DFT results

Sr2ScTaO6 (#87) by PBEsol -> lowest optical-branch frequency at the BZ center (negative for an imaginary mode) -51.32 cm⁻¹, one-third of the trace of the high-frequency dielectric tensor 4.732, zero-frequency electronic refractive index (directional average) 2.175, linear birefringence (e-ray index minus o-ray index) 0.025
Mg3Sc6Hf2Ti (Cmmm) by r2SCAN+D3(BJ) -> formation energy -0.02 eV/atom
copper germanium sulphide (#36) by r2SCAN -> lowest optical-branch frequency at the BZ center (negative for an imaginary mode) 64.41 cm⁻¹, lattice thermal conductivity (κ_xx + κ_yy + κ_zz)/3 at room temperature 7.172 W m-1 K-1, average κ_L at room temperature (isotopically pure) 7.226 W m-1 K-1; vs observed: Cu2GeS3 (high-temperature modification, F-43m): thermal conductivity = 1.2 W/(m K) (sample with excess chalcogen)
V2PdAgS4 (#164) by PBEsol -> bulk modulus B 117 GPa
germanium oxide (#46), uniaxially strained by +2% along [100] by r2SCAN -> average volume per atom 19.0 Å³ per atom; vs observed: unstrained GeO2 (P42/mnm): volume = 9.26 Å³/atom (diffraction)
Ga3AlSb3As (#8) by HSE06 -> computed direct gap E_g,dir 0.473 eV, reciprocal of the direction-averaged inverse hole effective mass 0.110 m0
orthorhombic-I zirconium oxide by r2SCAN+D3(BJ)-ATM -> one-third of the trace of the high-frequency dielectric tensor 5.081, zero-frequency electronic refractive index (directional average) 2.254; vs observed: ZrO2 (phase not stated): electronic permittivity = 4.8 (refractive index squared), refractive index = 2.13
SbPO5 (P4/nmm) by AK13 -> one-third of the trace of the high-frequency dielectric tensor 3.187, zero-frequency electronic refractive index (directional average) 1.785, linear birefringence (e-ray index minus o-ray index) -0.012